At the r2SCAN meta-GGA level, La₂Mn₃Cu₉As₇ in P6̄ shows a modulus of rigidity (G) of 46.3 GPa, an elastic modulus of 120 GPa, a Poisson's coefficient ν of 0.30, a ρ of 7.47 g/cm^3, a hydrostatic bulk modulus of 101 GPa and a universal anisotropy index A^U of 0.08.

When K2LiAlH6 (R-3m) is measured, the density is 1.571 g/cm³. At the r2SCAN meta-GGA level, K₂LiAlH₆ in R3̄m shows a modulus of rigidity (G) of 24.4 GPa, an elastic modulus of 56.9 GPa, a Poisson's coefficient ν of 0.17, a ρ of 1.62 g/cm^3, a hydrostatic bulk modulus of 28.5 GPa and a universal anisotropy index A^U of 0.16.

In experiments on Na2SrGeS4 (R3c), the density is 2.998 g/cm³ (trigonal, calculated from X-ray cell). According to r2SCAN meta-GGA, Na₂SrGeS₄ in R3c has a modulus of rigidity (G) of 18.2 GPa, an elastic modulus of 46.0 GPa, a Poisson's coefficient ν of 0.26, a ρ of 2.96 g/cm^3, a hydrostatic bulk modulus of 32.1 GPa and a universal anisotropy index A^U of 0.18.

According to r2SCAN meta-GGA, LaFeRuP₂ in I4̄m2 has a modulus of rigidity (G) of 63.1 GPa, an elastic modulus of 157 GPa, a Poisson's coefficient ν of 0.25, a ρ of 7.00 g/cm^3, a hydrostatic bulk modulus of 90.1 GPa and a universal anisotropy index A^U of 1.4.

In experiments on LiBaF3 (Pm-3m), the shear modulus is 45.9 GPa (Voigt average of measured elastic constants), the Poisson's ratio is 0.244 (single crystal, 293 K, Hill average of single-crystal constants, ultrasonic pulse), the density is 5.237 g/cm³ (cubic, 293 K, X-ray density) and the bulk modulus is 74.24 GPa (single crystal, 293 K, adiabatic, ultrasonic pulse). At the r2SCAN meta-GGA level, LiBaF₃ in Pm3̄m shows a modulus of rigidity (G) of 49.2 GPa, an elastic modulus of 123 GPa, a Poisson's coefficient ν of 0.24, a ρ of 5.29 g/cm^3, a hydrostatic bulk modulus of 80.1 GPa and a universal anisotropy index A^U of 0.02.

According to r2SCAN meta-GGA, LaNiAl₆ in P4/mmm has a modulus of rigidity (G) of 63.1 GPa, an elastic modulus of 154 GPa, a Poisson's coefficient ν of 0.22, a ρ of 4.02 g/cm^3, a hydrostatic bulk modulus of 90.8 GPa and a universal anisotropy index A^U of 0.09.

According to r2SCAN+rVV10, C₂₂H₂₈K₂O₁₄ in P1̄ has a modulus of rigidity (G) of 8.8 GPa, an elastic modulus of 23.3 GPa, a Poisson's coefficient ν of 0.32, a ρ of 1.59 g/cm^3, a hydrostatic bulk modulus of 18.4 GPa and a universal anisotropy index A^U of 2.9.

At the r2SCAN meta-GGA level, ordered Sc₃PSe₁.₅S₀.₅ in C2/m shows a modulus of rigidity (G) of 62.5 GPa, an elastic modulus of 154 GPa, a Poisson's coefficient ν of 0.23, a ρ of 4.28 g/cm^3, a hydrostatic bulk modulus of 93.8 GPa and a universal anisotropy index A^U of 0.48.

According to r2SCAN meta-GGA, PbSiF₆ in R3̄m has a modulus of rigidity (G) of 26.9 GPa, an elastic modulus of 72.0 GPa, a Poisson's coefficient ν of 0.34, a ρ of 6.01 g/cm^3, a hydrostatic bulk modulus of 73.1 GPa and a universal anisotropy index A^U of 0.72.

According to r2SCAN meta-GGA, Ca2Au3Zn4Al in P-4m2 has a modulus of rigidity (G) of 18.0 GPa, an elastic modulus of 50.1 GPa, a Poisson's coefficient ν of 0.39, a ρ of 8.16 g/cm^3, a hydrostatic bulk modulus of 73.6 GPa and a universal anisotropy index A^U of 1.2.

According to r2SCAN meta-GGA, Pr(SO₄)Cl in P2₁/c has a modulus of rigidity (G) of 29.8 GPa, an elastic modulus of 77.1 GPa, a Poisson's coefficient ν of 0.29, a ρ of 4.24 g/cm^3, a hydrostatic bulk modulus of 60.6 GPa and a universal anisotropy index A^U of 0.24.

According to r2SCAN meta-GGA, La2Ni3RhGa4 in P-4m2 has a modulus of rigidity (G) of 34.6 GPa, an elastic modulus of 94.0 GPa, a Poisson's coefficient ν of 0.36, a ρ of 7.88 g/cm^3, a hydrostatic bulk modulus of 112 GPa and a universal anisotropy index A^U of 0.56.